DFT results

Cd2HgSe3 [Cc] by GAM => volume 32.0 Å³/atom
Cd2Ga3LiSc6 [Immm] by DFT (r2SCAN) => volume 19.8 Å³/atom
AuCa2 [I4/mmm] by SevenNet-0 (machine-learned potential) => volume 29.8 Å³/atom
BN [F-43m], -1.5% uniaxial strain along [111] by non-SCC DFTB (tight binding) => volume 6.3 Å³/atom [expt.: unstrained BN (F-43m): volume 5.91 Å³/atom (diffraction)]